Computed values

Compound	Space group	Case	Functional	Remark	Result	lab value
Ga4Te3Se3	P1	at 4 GPa	GGA-PBEsol	doubtful	static ε_r 15.0	-
Ti3InN2	#194	-	DFT-LDA	doubtful: it includes the strain energy of another functional's geometry	formation energy -1.67 eV/atom	-
β-GaSe	#194	at 1 GPa	rev-vdW-DF2	without LO-TO splitting	highest-frequency Γ mode without LO–TO splitting 303 cm-1	GaSe (hexagonal layered (beta), P63/mmc) at ambient pressure: highest zone-centre phonon = 306.4 cm⁻¹ (single crystal, Raman scattering)
TiMoRu3Ir3	#99	using the TiMoRu3Ni3 cell parameters	GGA-PBEsol	-	phonon contribution to the basal-plane electrical resistivity at 300 K 9.348 uOhm cm; c-axis electron-phonon resistivity at 300 K 15.77 uOhm cm; electron-phonon coupling parameter 0.434; conduction-electron mean free path at 300 K 8.341 nm	-